Calculated properties

rev-vdW-DF2 gives NiAg (space group P4/mmm) a magnetic moment of 0.14 Bohr magnetons per atom. PET-OMat-S (machine-learned potential) predicts that Ba₃GeO₅ (space group I4/mcm) ((001) plane strained biaxially by +0.5%) has an energy difference ΔE with respect to the unstrained lattice of 0.241 meV per atom and a half-trace of the in-plane stress tensor (compression negative) of 0.428 GPa. DFT-PBE predicts that Sr₂BiNbO₆ (space group Pmm2) has an electron band mass of 1.79 m_0. In experiments on SrHfO3 (orthorhombic perovskite, Pnma), the shear modulus is 87.9 GPa (ceramic, 298 K, 91% dense, ultrasonic pulse-echo). In experiments on SrHfO3 (perovskite, Pnma), the Young's modulus is 194 GPa. DFT-PBE predicts that cubic strontium hafnate (space group Pm-3m) has a G_VRH of 102.3 GPa, an isotropic Young's modulus in the Voigt–Reuss–Hill (VRH) scheme of 253.1 GPa, a single-crystal elastic constant C11 of 330.3 GPa, a single-crystal elastic constant C12 of 75.97 GPa and a single-crystal elastic constant C44 of 88.35 GPa. r²SCAN+D3(BJ) gives Mg₂SnSiO₆ (space group R3) (remark: doubtful) a hole effective mass m_h* harmonically averaged over directions of 2.045 m_0. Measurements on unstrained LaTaN2O (perovskite) find an optical gap of 2.0 eV (powder, 298 K, diffuse reflectance onset). DFT-r2SCAN predicts that LaTaN₂O (space group Fmmm) (uniaxially strained by -2% along [010]) has a calculated band gap of 0.99 eV. DFT (LDA) gives α-germanium nitride ((0001) plane strained biaxially by -0.5%) an energy difference ΔE with respect to the unstrained lattice of 0.638 meV per atom and a half-trace of the in-plane stress tensor (compression negative) of -1.840 GPa. DFT-r2SCAN predicts that YSc₄GaN₆ (space group C2) (cell parameters taken from YSc₄InN₆) has a calculated band gap of 0.93 eV. PBEsol+U predicts that Hg2STe (space group P4/mmm) (on the lattice of Eu2STe) has a density of states within about 0.2 eV of the Fermi energy of 0.677 states/eV per atom and a Fermi velocity averaged over the Fermi surface of 4.899 10⁵ m/s. DFT-PBEsol gives NbW₃O₈ (space group Cmmm) (uniaxially strained by +1.5% along [001]) (remark: doubtful: the cells may differ in a second way, such as a distortion that only some of them made, so their differences needn't come from the stated change) a density of states within about 0.4 eV of the Fermi energy of 0.383 states/eV per atom, an energy difference ΔE with respect to the unstrained lattice of 27.61 meV per atom and a σ_uniaxial (tensile > 0) of 5.858 GPa. vdW-DF-cx predicts that HfWO5 (space group I4mm) has an average volume per atom of 19.3 Å^3/atom. DFT-PBEsol gives CoAg₂Cu (space group Pmm2) (external pressure of 6 GPa) a density of states within about 0.2 eV of the Fermi energy of 0.916 states/eV per atom, a spin polarisation in the vicinity of the Fermi level of -66.32 % and a largest single-site spin moment (m_max) of 1.570 Bohr magnetons. SevenNet-0 (machine-learned potential) predicts that Sn₂PbSiO₈ (space group P2) has a bulk modulus B_0 of 177 GPa. DFT-PBE predicts that PbNbAsO₆ (space group P312) (remark: without LO-TO splitting) has an ω_max(Γ) of 704 1/cm. optB88-vdW gives SnGeSSe (space group Pmc2₁) ((001) plane strained biaxially by +1%) an electron band mass of 0.30 m_0. DFT-PBEsol predicts that B₂AlN₃ (space group Cm) has a ⟨d_NN⟩ (B site, 4-fold coordination) of 1.635 Å. Measurements on Bi (R-3m) find a volume of 35.38 Å³/atom (diffraction). PET-OMat-S (machine-learned potential) predicts that bismuth-V has an average volume per atom of 32.5 Å^3/atom. MACE-MPA-0+D3(BJ) (machine-learned potential) gives Sc₄InN₅ (space group Immm) (+3% biaxial (001) strain at constant perpendicular cell length) an energy difference ΔE with respect to the unstrained lattice of 30.81 meV per atom and a half-trace of the in-plane stress tensor (compression negative) of 13.48 GPa. DFT-PBE predicts that Mn₃SnN (space group R-3m) ((0001) plane strained biaxially by +2.4%) has an out-of-plane strain ε_⊥ for the (0001) orientation of -1.240 %. PET-OMat-S (machine-learned potential) gives HfZr₂N₃ (space group I4/mmm) a wavenumber of the lowest-lying optical phonon at the Brillouin zone centre (negative if imaginary) of 134.3 1/cm. When HfN (Fm-3m) is measured, the bulk modulus is 260 GPa. DFT (LDA) predicts that rocksalt hafnium nitride (space group Fm-3m) has a bulk modulus B_0 of 310 GPa. Experiment gives InAg3 (Pm-3m) a volume of 17.79 Å³/atom (diffraction). PET-MAD-S 1.6 (machine-learned potential) gives InAg₃ (space group Fm-3m) an average volume per atom of 18.5 Å^3/atom. DFT-PBEsol predicts that Pb₂SSe (space group P2/m) ((010) plane strained biaxially by +1%) has a lattice parameter a of 7.423 Å, a lattice constant b of 4.213 Å, a unit-cell edge length c of 10.50 Å, a calculated density of 7.972 g/cc, a nearest-neighbor distance averaged over all atoms of 2.989 Å and a shortest Se–neighbor distance in the first coordination shell of 3.029 Å. PET-OMat-S (machine-learned potential) gives MgZnO2 (space group P-4m2) (+5.4% shear strain between [110] and [001]) (remark: without LO-TO splitting) an ω_max(Γ) of 592 1/cm. DFT-PBEsol predicts that In₃Al₃P₂As₄ (space group Cm) ((010) plane strained biaxially by -0.8%) has a lattice parameter a of 13.53 Å, a lattice constant b of 4.127 Å, a unit-cell edge length c of 11.53 Å, a calculated density of 4.490 g/cc, a nearest-neighbor distance averaged over all atoms of 2.464 Å and a shortest As–neighbor distance in the first coordination shell of 2.433 Å. Experimentally, Li (Im-3m) has a shear modulus of 4.4 GPa (Voigt-Reuss-Hill average of measured elastic constants). Experimentally, Li (bcc, Im-3m) has a Young's modulus of 11.7 GPa and a Poisson's ratio of 0.36 (298 K). DFT-PBEsol predicts that face-centered cubic lithium has a density of states within about 0.4 eV of the Fermi energy of 0.476 states/eV per atom, a G_VRH of 5.72 GPa, an isotropic Young's modulus in the Voigt–Reuss–Hill (VRH) scheme of 15.09 GPa, an energy relative to bcc of -5.76 meV per atom and a ν_H of 0.320. MACE-MPA-0 (machine-learned potential) gives ScInAlN₃ (space group P3m1) ((10-10) plane strained biaxially by -2.25%) an energy difference ΔE with respect to the unstrained lattice of 14.54 meV per atom and a half-trace of the in-plane stress tensor (compression negative) of -9.782 GPa. Stillinger-Weber (force field) predicts that Cd₄HgZnSe₆ (space group Cm) (external pressure of 4 GPa) has an average volume per atom of 25.2 Å^3/atom. PBE+D3(BJ) predicts that TlGaS₂ (thallium gallium disulfide) (space group P3m1) (remark: without LO-TO splitting) has an ω_max(Γ) of 303 1/cm. GLLB-SC predicts that MgCd₂HgSe₄ (space group Cm) has a calculated minimum direct band gap of 1.541 eV. PET-OMat-S (machine-learned potential) gives Zr₂Ti₂CrN₅ (space group Immm) (ε = +4.5% along [100], all other strain components zero) an energy difference ΔE with respect to the unstrained lattice of 25.88 meV per atom and a σ_uniaxial (tensile > 0) of 16.58 GPa. PBEsol+D3(BJ)+SOC predicts that a 2D form of ZnI₂ (zinc iodide) (remark: without LO-TO splitting) has an ω_max(Γ) of 220 1/cm.